DFT results

3R-CuRhO2, +1.2% biaxial strain in the (0001) plane by PET-OMAD-S (machine-learned potential) (remark: without LO-TO splitting) → top zone-centre optical mode 695 1/cm
N3 V1 W2 (P-6m2, #187) by DFT-PBE (remark: without LO-TO splitting) → top zone-centre optical mode 549 1/cm
AlB2N3 (P63/mmc) by SevenNet-l3i5+D3(BJ) (machine-learned potential) (remark: without LO-TO splitting) → top zone-centre optical mode 1373 1/cm
K1 La1 O4 Ti1 (P4/nmm, #129) by DFT-PBEsol (remark: without LO-TO splitting) → top zone-centre optical mode 862 1/cm
ordered In0.5Al0.25Ga0.25Sb0.75As0.25 (Cm, #8) by PET-OMat-S (machine-learned potential) (remark: without LO-TO splitting) → top zone-centre optical mode 310 1/cm
hexagonal close-packed Ta by DFT-PBE (remark: without LO-TO splitting) → top zone-centre optical mode 184 1/cm
zinc-blende InP (F-43m), -4.5% biaxial strain in the (001) plane by Vashishta (force field) (remark: without LO-TO splitting) → top zone-centre optical mode 332 1/cm [experiment: InP (F-43m): highest zone-centre phonon 304 cm⁻¹ (at room temperature, by Raman scattering, on a single crystal)]
Al3 N4 Y1 (Cmmm, #65), +1.5% biaxial strain in the (001) plane by DFT-PBE (remark: without LO-TO splitting) → top zone-centre optical mode 702 1/cm
AlB2-type VB2 (P6/mmm), -3% biaxial strain in the (0001) plane by MACE-MPA-0 (machine-learned potential) (remark: without LO-TO splitting) → top zone-centre optical mode 1004 1/cm
graphite (C) (P6_3/mmc, #194), +2% biaxial strain in the (0001) plane by rVV10 (remark: without LO-TO splitting) → top zone-centre optical mode 1411 1/cm [experiment: unstrained C (hexagonal graphite, P63/mmc): highest zone-centre phonon 1588 cm⁻¹ (298 K, E1u mode, infrared-active, infrared reflectance)]
ordered ZrGe0.5Si0.5S (P-4m2, #115), +1.6% biaxial strain in the (001) plane, other dimensions held by DFT-PBEsol (remark: without LO-TO splitting) → top zone-centre optical mode 309 1/cm
ordered Sn0.4Ge0.6S (C2/m, #12) by PET-OMat-S (machine-learned potential) (remark: without LO-TO splitting) → top zone-centre optical mode 226 1/cm